When the (100) surface of U2Ir2Sn [P4/mbm] (3.8 Å film) is calculated with PBEsol+SOC, the electronic density of states near the Fermi level (within about 0.2 eV) is 2.152 states/eV per atom, the largest local magnetic moment (spin contribution) is 1.404 Bohr magnetons and the maximum on-site orbital magnetic moment (absolute value) is 1.307 Bohr magnetons.
When the point defect Au_Cu (site 4 of 4) in hexagonal Cu11Al [P-62m] (substituted fraction x = 1/33) is calculated with SevenNet-l3i5 (machine-learned potential), the substitution energy is 0.02 eV.
When rhombohedral InGa2Al3P6 [R3] is calculated with DFT-r2SCAN, the V/N is 21.2 Å³ per atom.
We ran DFT-PBEsol on a (001) slab of tetragonal RhCo4 [I4/mmm] (thickness t = 8.7 Å) and found that its net spin moment is 1.52 Bohr magnetons per atom.
We ran DFT-r2SCAN on D019 MoIr3 and found that its V/N is 14.4 Å³ per atom. In the lab, it shows a volume of 14.29 Å³/atom (diffraction).
When the point defect C_i^{0} in tetragonal W3MoCu2Al10 [P4/mmm] (periodic cell with 32 atoms) is calculated with r2SCAN+D3(BJ)-ATM+SOC, the electronic density of states near the Fermi level (within about 0.4 eV) is 0.216 states/eV per atom.
When a (100) slab of tetragonal HfFeGe [I4/mmm] (thickness t = 5.6 Å) is calculated with mBEEF (remark: doubtful), the electron work function is 4.41 eV.
We ran r2SCAN+SOC on a (11-20) slab of hexagonal ScPdGa [P-6m2] (thickness t = 8.7 Å) (remark: doubtful: it includes the strain energy of another functional's geometry) and found that its surface energy is 1.63 J m-2.
When the point defect Si_Ga (next to 4 N) in monoclinic Ga3AlN3As [Cm] (5.56% Si doping) is calculated with DFT-PBEsol, the electronic density of states near the Fermi level (within about 0.4 eV) is 0.075 states/eV per atom.
We ran PET-OMat-S (machine-learned potential) on a (11-20) slab of rhombohedral Cd4SnS4Se [R3m] (thickness t = 5.8 Å) (remark: doubtful: the cell's symmetry or starting geometry may have kept it from a lower structure) and found that its surface energy is 0.47 J m-2.
We ran DFT-PBEsol on tetragonal Cs3H2F [I4/mmm] and found that its lowest optical-branch frequency at the BZ center (negative for an imaginary mode) is 32.48 cm-1, its relative permittivity εr (electronic contribution, averaged over directions) is 3.036, its direction-averaged n(0) is 1.742 and its signed birefringence (nε − nω) is -0.020.
When orthorhombic Sr2CdO3 [Immm] is calculated with DFT-HSE06, the E_form is -2.18 eV atom⁻¹.
When monoclinic Cu3InO6 [C2/m] is calculated with MS-B86bl, the electronic density of states near the Fermi level (within about 0.4 eV) is 0.248 states/eV per atom, the degree of spin polarisation around EF is -12.49 % and the largest local magnetic moment (spin contribution) is 0.888 Bohr magnetons.
We ran PBEsol+DMFT on a sheet of Nb3Br8 [P-3m1] (2 layers) and found that its largest local d moment surviving at long times in the paramagnet is 0.286 Bohr magnetons, its largest unscreened (instantaneous) d-shell local moment is 1.637 Bohr magnetons and its m*/m_band is 1.292.
We ran DFT-PBEsol on the point defect V_N^{0} (next to 3 Nb and 3 Ti) in rhombohedral TiNb3C2N2 [R3m] (periodic cell with 32 atoms) and found that its electronic density of states near the Fermi level (within about 0.4 eV) is 0.344 states/eV per atom.
We ran mBEEF on Cd substituting for Au in SrAuP [P63/mmc] (1 in 8) and found that its computed energy of the lowest unoccupied state relative to the highest occupied state is 0.000 eV.
We ran DFT-r2SCAN on Pd10SeS [P-1] and found that its electronic density of states near the Fermi level (within about 0.4 eV) is 0.762 states/eV per atom, its G_Hill is 35.27 GPa, its isotropic Young's modulus in the Voigt–Reuss–Hill (VRH) scheme is 98.36 GPa, its ν_VRH is 0.395, its longitudinal wave velocity of the polycrystalline aggregate is 4.340 km s⁻¹ and its polycrystalline shear wave velocity is 1.812 km s⁻¹.
When the point defect V_Ba^{0} (11-fold site) in monoclinic Ba2YB2O6Cl [P21/m] (48-atom supercell, elemental reference states) is calculated with DFT-HSE06 (remark: doubtful: it includes the strain energy of another functional's geometry), the ΔEf is 9.60 eV.
We ran MS-B86bl on tetragonal CaRhNiSi2 [I-4m2] and found that its electronic density of states near the Fermi level (within about 0.2 eV) is 0.548 states/eV per atom.
When a sheet of WMoS3Se [Pmn21] (3 layers) is calculated with rVV10, the cleavage energy is 0.50 J m-2.
When the point defect In_Au^{0} (site 1 of 5) in tetragonal Au12CuIn3 [P4/mmm] (32-atom supercell, elemental reference states) is calculated with PET-OMat-S (machine-learned potential), the ΔEf is -0.29 eV.
When Sr3InO [Pm-3m] is calculated with DFT-r2SCAN, the unit-cell parameter a is 5.203 Å.
We ran DFT-HSE06 on the point defect V_Co^{0} in tetragonal Nb4CoAs [P4/mcc] (24-atom supercell, elemental reference states) (remark: doubtful: it includes the strain energy of another functional's geometry) and found that its ΔEf is 2.52 eV.
When Re substituting for Sb (5-fold site) in stibnite Sb2S3 [Pnma] (1 in 16) is calculated with DFT-r2SCAN, the total spin magnetic moment of the cell is 2 Bohr magnetons and the largest local magnetic moment (spin contribution) is 1.127 Bohr magnetons.
When a (010) surface slab of CrPt5 (~12 Å thick, outermost Pt replaced by Au) is calculated with DFT-HSE06, the electronic density of states near the Fermi level (within about 0.2 eV) is 0.426 states/eV per atom, the degree of spin polarisation around EF is 55.26 % and the largest local magnetic moment (spin contribution) is 3.609 Bohr magnetons.
We ran DFT-PBEsol on the point defect Sn_Ga (site 2 of 2) in monoclinic Ga2AlB2P5 [Cm] (substituted fraction x = 1/10) and found that its substitution energy is 1.77 eV.
When a (001) slab of monoclinic CaBiO2Cl [P21/m] (thickness t = 14.9 Å) is calculated with DFT-PBEsol, the electron affinity is 1.05 eV.
When a (100) slab of tetragonal U2Co2In [P4/mbm] (thickness t = 14.6 Å) is calculated with DFT (LDA) (remark: doubtful: it includes the strain energy of another functional's geometry), the surface energy is 2.00 J m-2.
We ran rev-vdW-DF2 on the point defect Zr_Pb in rock-salt lead monoselenide [Fm-3m] (substituted fraction x = 1/16) (remark: doubtful: the moment doesn't fit the electron count, so bands are partly filled on this k-mesh) and found that its total spin magnetic moment of the cell is 0.815 Bohr magnetons and its largest local magnetic moment (spin contribution) is 0.095 Bohr magnetons.
When a (100) slab of tetragonal AgSnBi [I4mm] (thickness t = 8.4 Å) is calculated with DFT (LDA), the surface energy is 0.62 J m-2.
When an atomically thin sheet of monoclinic tantalum triselenide [P21/m] (1-layer slab) is calculated with mBEEF (remark: doubtful: it includes the strain energy of another functional's geometry), the E_form is -0.57 eV atom⁻¹.
When the point defect V_Sr^{0} in tetragonal SrCa2Al [P4/mmm] (periodic cell with 32 atoms) is calculated with DFT-r2SCAN, the mean outward relaxation of the nearest neighbours around the defect is -0.126 Å and the largest displacement of a host atom is 0.523 Å.